Calculated properties

DFT (r2SCAN) predicts that MgPb2S4Sn (#25) has a volume per atom of 23.9 Å³/atom.

MACE-MPA-0 (machine-learned potential) gives O6Sc2SrZr (#123) a volume per atom of 13.0 Å³/atom.

MEAM (force field) predicts that V5Co (Cmmm) has a compression modulus of 161 GPa.

PET-OMat-S (machine-learned potential) gives GdP2Y (#166) (biaxially strained by -1.2% in the (0001) plane) an energy relative to the unstrained structure of 2.957 meV per atom and an average in-plane stress (σxx + σyy)/2 (tensile > 0) of -1.712 GPa.

TASK gives Ca3NiMnO6 (R-3c) (-1.2% biaxial strain in the (11-20) plane) (remark: not the ground state) a maximum local spin moment of 2.963 μB. As measured, unstrained Ca3NiMnO6 (R-3c) has an ordered moment of 2.2 μB (for Mn, neutron powder diffraction).

HSE06+D3 gives C2HgN2O2 (C2/m) a computed minimum direct band gap of 4.051 eV and a mh* (harmonic average over directions) of 1.662 mₑ.

r2SCAN+D3(BJ) predicts that C6H10Te6 (C2) (at 6 GPa) has a computed band-gap energy of 0.00 eV.

DFT (r2SCAN) gives AsNiO6Pb2 (#139) a maximum local spin moment of 1.770 μB.

DFT (r2SCAN) predicts that CNH6F (R3m) (remark: doubtful) has a mh* (harmonic average over directions) of 3.714 mₑ.

DFT (r2SCAN) gives RbTlZn2Bi2 (P-3m1) a density of states within about 0.2 eV of the Fermi energy of 0.074 states/eV per atom, a G_VRH of 14.71 GPa, a polycrystalline Young's modulus (Hill) of 36.97 GPa, an elastic constant C11 of 64.65 GPa, an elastic constant C12 of 27.21 GPa and an elastic constant C13 of 12.76 GPa.

DFT (PBEsol) predicts that BiHgSn (#107) (remark: doubtful: it relaxed to a cell whose proportions differ from the given one's by over 8%) has a compression modulus of 62 GPa.

DFT (r2SCAN) predicts that Co2NiRhW2 (#5) (biaxially strained by -0.8% in the (001) plane) has a longest Co bond length in the first coordination shell of 2.691 Å and a relative change in the (001) interplanar spacing of 0.565 %.

AM05 predicts that SiSn (P-3m1) has a volume per atom of 27.3 Å³/atom.

DFT (r2SCAN) predicts that Al7Pd2Y3 (#166) (uniaxially strained by -1% along [0001]) has a computed band-gap energy of 0.00 eV.

PBEsol+DMFT gives Co3CuS4Se4 (#12) (+4.5% shear, axes [010] and [100]) a computed band-gap energy of 0.00 eV.

LAK gives TaW7 (#65) (remark: doubtful: it includes the strain energy of another functional's geometry) an energy difference ΔE with respect to the Immm phase of 3.38 meV per atom.

DFT (PBEsol) predicts that Ag2Se (Cmcm) has a mh* (harmonic average over directions) of 0.263 mₑ, a G_VRH of 9.66 GPa, a polycrystalline Young's modulus (Hill) of 26.08 GPa, a Voigt-Reuss-Hill Poisson ratio ν_VRH of 0.350 and a longitudinal wave speed cL in a polycrystal of 2.359 km/s. Measurements on Ag2Se (P212121) find a hole mass of 0.54 m_e.

PET-OMat-S (machine-learned potential) predicts that Y2CuAl (P4/mmm) has a G_VRH of 32.52 GPa, a polycrystalline Young's modulus (Hill) of 83.35 GPa, an elastic constant C11 of 87.96 GPa, an elastic constant C12 of 46.50 GPa, an elastic constant C13 of 53.35 GPa and an elastic constant C33 of 91.36 GPa.

DFT (LDA) gives O3PbZn2 (#71) (remark: doubtful: it includes the strain energy of another functional's geometry) a ΔEf of -1.48 eV/atom.

DFT (LDA) gives FeIn3Ir4 (#123) (under biaxial strain of +2.4% in the (001) plane, other dimensions fixed) (remark: doubtful) a magneto-crystalline anisotropy energy per atom (positive values indicate an easy axis) of 0.426 meV per atom and a K_MCA (> 0 for an easy axis) of 4.242 MJ/m³.

PET-OMAD-S (machine-learned potential) predicts that Ag2CdGeSSe3 (#8) has a volume per atom of 24.8 Å³/atom.

PET-OMat-S (machine-learned potential) predicts that MnIrCoPb (F-43m) has a G_VRH of 47.10 GPa, a polycrystalline Young's modulus (Hill) of 127.3 GPa, an elastic constant C11 of 178.9 GPa, an elastic constant C12 of 124.6 GPa, an elastic constant C44 of 68.12 GPa and a Voigt-Reuss-Hill Poisson ratio ν_VRH of 0.351.

DFT (PBEsol) gives MnPt4Zn (#123) (remark: not the ground state) a ρ_calc of 17.36 g/cm^3, an average distance from each atom to its closest neighbor of 2.646 Å, a cell parameter a of 2.776 Å, a lattice parameter c of 11.18 Å and an avg. NN distance at the Mn site (12 neighbors) of 2.692 Å.

rVV10 gives C7H4Cl2Se (#11) a volume per atom of 13.4 Å³/atom.